Task: estimate the DFT (PBEsol) result for La2Ni2SnSiN2 (P4mm, #99) ((1+1) SL).
Answer: E_f -0.96 eV per atom

Q: What does SevenNet-0 (machine-learned potential) give for Co4NiPt (P21/m, #11) ((4+4) SL)?
A: The bulk modulus K is 206 GPa.

Task: estimate the DFT (PBEsol) result for Ir2Ni4Al2C (P4/mmm).
Answer: E_f -0.38 eV per atom

Task: estimate the GAM result for AlGaB2N3Sb (R3m, #160) ((1+1) SL).
Answer: theoretical band-gap energy 0.00 eV

When Ca2AuN (Cmcm) is measured, the volume is 19.89 Å³/atom (diffraction).
Q: What does SG4 give for Ca2AuN (Cmcm)?
A: The V/N is 19.2 A^3/atom.

Q: What does BEEF-vdW give for TiNbCo2Cu2 (P-3m1, #164)?
A: The theoretical band-gap energy is 0.00 eV.

Q: What does evGW0@r2SCAN give for MgSnO3 (Cmcm, #63)?
A: The 50th-percentile optical transition energy is 11.72 eV.

Q: What does DFT (LDA) give for WCo (Pmma, #51)?
A: The electronic density of states near the Fermi level (within about 0.4 eV) is 0.911 states/eV per atom.

Q: What does hybrid DFT (HSE06) give for MnVRh2 (P4/mmm, #123) ((3+3) SL) (remark: not the ground state)?
A: The electronic density of states near the Fermi level (within about 0.4 eV) is 0.543 states/eV per atom, the spin polarization around the Fermi energy is 15.06 % and the largest on-site spin moment is 4.186 μ_B.

Task: estimate the DFT (PBEsol) result for CoCuAuNi2 (Pmn21, #31) ((2+2) SL).
Answer: mean bond length at the Cu site for 12-fold coordination 2.573 Å

Q: What does AM05 give for Hf2TaWSi2 (Pmn21, #31) ((2+2) SL)?
A: The V/N is 16.6 A^3/atom.

Task: estimate the PET-OMat-S (machine-learned potential) result for TaNbIr6 (P-6m2) (1 + 1 superlattice).
Answer: bulk modulus K 311 GPa